Calculated properties

OFR2 run on calcium iridium aluminum silicide (CaIrAl4Si2) in P4/mmm, #123, neutral iridium-on-aluminum antisite (IrAl), 32-atom supercell, elemental reference states (remark: doubtful: it includes the strain energy of another functional's geometry) finished: defect formation energy = 0.1 eV
LDA run on intermetallic Ta3Al, (010)-cut slab, ca. 10 Å thick, in the ordered crystal's own setting, outermost Al sites occupied by In finished: density of states within about 0.2 eV of the Fermi energy = 0.887 states/eV per atom
HSE06 run on intermetallic SrCa2Mg9 in R-3m, #166, neutral magnesium monovacancy (VMg) (site 3 of 3), 48-atom supercell, elemental reference states (remark: doubtful: it includes the strain energy of another functional's geometry) finished: defect formation energy = 0.9 eV
PBEsol run on ordered Sn0.5Ge0.5Se0.25Te0.75 in R3m, #160, neutral selenium monovacancy (VSe), 32-atom supercell, elemental reference states finished: defect formation energy = 2.3 eV
LDA run on barium nickel silicide (BaNi2Si) in Pmmn, #59, (100) surface, 8.0 Å slab (remark: doubtful: it includes the strain energy of another functional's geometry) finished: surface energy per unit area = 1.3 J/m2
r2SCAN0 run on magnesium vanadium oxide (MgV4O10) in P-1, #2, tungsten-for-vanadium substitution (W_V) (4-fold site), 1 of 8 replaced (remark: doubtful) finished: calculated widest DOS gap near the Fermi level EF = 3.210 eV
HSEsol+SOC run on intermetallic Ca4PtAu, (101)-cut slab, ~12 Å thick ({111} of the parent cubic lattice), outermost Ca replaced by Sr finished: E_vac − EF = 2.5 eV
HSE06 run on C49 ZrSi2(100) surface, 7.3 Å slab (remark: doubtful: it includes the strain energy of another functional's geometry) finished: surface energy per unit area = 2.1 J/m2
r2SCAN+rVV10 run on intermetallic Ni3Au2CuSn6(10-10) surface in P-31m, #162, 18.3 Å slab finished: density of states within about 0.2 eV of the Fermi energy = 0.500 states/eV per atom
LDA+U run on TlCrO2Cl2 in Pmm2 finished: magnetic moment per atom = 0.5 Bohr magnetons per atom
r2SCAN+SOC run on Rh5In6 in Immm, (001) surface, 13.6 Å film finished: density of states within about 0.2 eV of the Fermi energy = 0.411 states/eV per atom
vdW-DF3-opt1 run on zirconium tantalum molybdenum carbide (Zr2Ta2MoC5) in Imm2, #44, (010) surface, 6.8 Å slab finished: density of states within about 0.2 eV of the Fermi energy = 0.353 states/eV per atom
rev-vdW-DF2 run on CoPtSe4, neutral Co vacancy in a sheet, 36-atom cell finished: E_vac − EF = 5.5 eV
r2SCAN+SOC run on niobium molybdenum germanide (Nb6Mo5Ge) in Immm, #71, (001) surface, 20.3 Å slab (remark: doubtful: it includes the strain energy of another functional's geometry) finished: surface energy per unit area = 2.9 J/m2
LDA run on intermetallic FeIr2Rh, (100)-cut slab, t_film ≈ 8 Å, surface ∥ parent {110}_tet finished: density of states within about 0.2 eV of the Fermi energy = 1.287 states/eV per atom, near-EF spin polarization = -1.89 %, maximum atom-resolved spin moment = 2.916 μB
PBEsol run on copper gallium telluride (CuGaTe2) in P3m1, #156 finished: atomic volume = 27 Å3/atom
PBEsol run on intermetallic TaW2Mo, (010)-cut slab, ca. 11 Å thick, in the ordered crystal's own setting, outermost Mo sites occupied by Ru finished: E_vac − EF = 4.7 eV
rev-vdW-DF2 run on As1 Sb3 Te3 in Pm, #6 finished: volumetric mass density = 6.371 g/cc, ⟨dNN⟩ = 2.928 Å, unit-cell parameter a = 7.355 Å, b-axis lattice constant = 4.271 Å, c-axis lattice parameter = 13.89 Å, angle between the a and c axes of the conventional cell = 100.5 °
PBEsol run on FePt4Zn in P4/mmm (remark: without LO-TO splitting) finished: ω_max(Γ) = 263 cm-1
HISS run on In5GaAs2Sb4 in C2, (100) surface, 6.7 Å film finished: CBM depth below vacuum = 4.3 eV
r2SCAN+rVV10 run on Ag4 O4 S1 Te1 in P2_13, #198, phosphorus-for-sulfur substitution (PS), 1 of 4 replaced finished: substitutional energy = -1.9 eV
PBEsol+D3(BJ) run on Ba4Cu3 in C2/m (remark: doubtful: it includes the strain energy of another functional's geometry) finished: heat of formation = 0.2 eV per atom
r2SCAN+SOC run on AgZn4In in F-43m, neutral In vacancy, 24-atom cell (remark: doubtful) finished: density of states within about 0.4 eV of the Fermi energy = 0.290 states/eV per atom
optB88-vdW run on cesium silver gold chloride (Cs2AgAuCl6) in I4/mmm, #139 finished: atomic volume = 28 Å3/atom; vs observed: volume 29.98 Å³/atom (diffraction)
r2SCAN+D4 run on cadmium mercury telluride (Cd6HgTe7) in P1, #1, neutral hydrogen at an interstitial site (H_i), 28-atom supercell, elemental reference states finished: defect formation energy = 1.7 eV
rMS-RPBEl run on Cs1 H1 Na1 P1(11-20) surface in P3m1, #156, 15.2 Å slab finished: IP = 2.7 eV
optB88-vdW run on lanthanum tantalum germanide (LaTaGe) in P4/nmm, #129, (100) surface, 8.1 Å slab (remark: doubtful: it includes the strain energy of another functional's geometry) finished: surface energy per unit area = 1.6 J/m2
mBEEF run on intermetallic TiIr2In(110) surface in P4/mmm, #123, 10.5 Å slab finished: E_vac − EF = 4.7 eV
MACE-MPA-0 (machine-learned potential) run on ordered Cs2SeTe1.5S0.5 in P1, #1 finished: atomic volume = 46 Å3/atom
mBEEF run on As1 Ir1 Sb1, (001)-cut slab, ca. 9 Å thick, in the ordered crystal's own setting, outermost As sites occupied by P finished: E_vac − EF = 5.0 eV
MS-B86bl run on B2 RuAl in Pm-3m, Bi substituting for Al, 1 in 16 (remark: doubtful: it includes the strain energy of another functional's geometry) finished: substitutional energy = 2.7 eV
HISS run on intermetallic LaCo2(11-20) surface in P6/mmm, #191, 3.9 Å slab (remark: doubtful: it includes the strain energy of another functional's geometry) finished: surface energy per unit area = 0.7 J/m2